compound  symmetry  case  method  remark  result  experiment
Ti3Cu  No. 223  -  PET-MAD-S 1.6 (machine-learned potential)  -  volume 15.4 Å³/atom  Ti3Cu (P4/mmm): volume = 15.53 Å³/atom (diffraction)
Ti2Ag  I4/mmm  -1.5% uniaxial strain along [001]  EAM (force field)  -  elastic strain energy 0.641 meV atom⁻¹; axial stress under uniaxial loading (tensile positive) -0.688 GPa  -
Nb5MoCN5  P3m1  -  PET-OMat-S (machine-learned potential)  -  compression modulus 309 GPa  -
Zr3SSe3Te2  No. 156  -  BEEF-vdW  -  formation energy per atom -1.22 eV per atom  -
Pd9AlIn2  Immm  -  TM  -  density of states within about 0.4 eV of the Fermi energy 0.535 states/eV per atom  -
MnFe2Co3  No. 123  -  hybrid DFT (HSE06)  without LO-TO splitting  maximum zone-center phonon frequency (no LO-TO splitting) 307 cm-1  -
ordered Al0.5Ga0.5N  No. 160  (0001) in-plane biaxial strain of +1.6%  DFT (r2SCAN)  -  strain component in the direction normal to (0001) -0.609 %  -
TiWAl  No. 194  -  DFT (PBEsol)  -  formation energy per atom -0.21 eV per atom  -
SrCaHf2N4  No. 99  (001) in-plane biaxial strain of +0.8%  DFT (r2SCAN)  without LO-TO splitting  maximum zone-center phonon frequency (no LO-TO splitting) 760 cm-1  -
ZrAuAl  F-43m  -  mTASK  -  average electron effective mass 0.42 m0  -
Cu2SnS2Te  No. 44  at p = 12 GPa  DFT-LDA  -  calculated band gap 0.16 eV  -
L12 Mn3Ge  No. 221  -  LAK  -  total magnetic moment per atom 2.94 μ_B/atom  Mn3Ge (D0_22, I4/mmm): saturation moment per atom = 0.23 μB (298 K, composition Mn3.4Ge)
TiWZn4  No. 216  -  MACE-MPA-0 (machine-learned potential)  without LO-TO splitting  maximum zone-center phonon frequency (no LO-TO splitting) 330 cm-1  -
NiAuIn  No. 74  -  SevenNet-0 (machine-learned potential)  doubtful: it relaxed to a cell whose proportions differ from the given one's by over 8%  compression modulus 100 GPa  -
Ag5Al  No. 123  at p = 3 GPa  r²SCAN+SOC  -  density of states within about 0.2 eV of the Fermi energy 0.269 states/eV per atom  -
HfAuIn  No. 63  -  DFT (PBEsol)  -  calculated band gap 0.00 eV  -